formula & symmetry & case & measured & functional & atomic volume [Å^3/atom] \\
\hline
TiVSi$_2$ & No. 166 & - & - & GGA-PBE & 16 \\
PdCoSi$_4$ & No. 166 & - & - & PET-OMat-S (machine-learned potential) & 14 \\
ZrS2 & Pca21 & -1.5% uniaxial strain along [100] & - & GGA-PBEsol & 19 \\
ordered Sc$_{0.5}$In$_{0.5}$N & No. 123 & - & - & GGA-PBEsol & 12 \\
chalcopyrite copper gallium diselenide & No. 122 & (001) biaxial strain, ε = -1.2% & unstrained CuGaSe2 (I-42d): volume 21.76 Å³/atom (293 K, diffraction) & GGA-PBEsol & 22 \\
SnMgTe2 & R-3m & at 3 GPa & - & DFT-LDA & 27 \\
CaPbSn$_2$O$_6$ & No. 38 & - & - & GGA-PBE & 14 \\
columbite titanium dioxide & - & -1% uniaxial strain parallel to [001] & unstrained TiO2 (P42/mnm): volume 10.39 Å³/atom (diffraction) & GFN1-xTB (tight binding) & 9 \\
CoAg & P-6m2 & -2.4% uniaxial strain along [11-20] & - & EAM (force field) & 14 \\
Ag$_5$In$_3$Sb$_4$ & No. 25 & (001) biaxial strain, ε = -1.6% & - & MACE-MPA-0 (machine-learned potential) & 24 \\
HfZr$_2$N$_3$ & No. 164 & (0001) biaxial strain, ε = -2% & - & GGA-PBEsol & 11 \\
HfZrNb2O8 & Pmm2 & +1% biaxial strain in the (001) plane & - & PW91 & 11 \\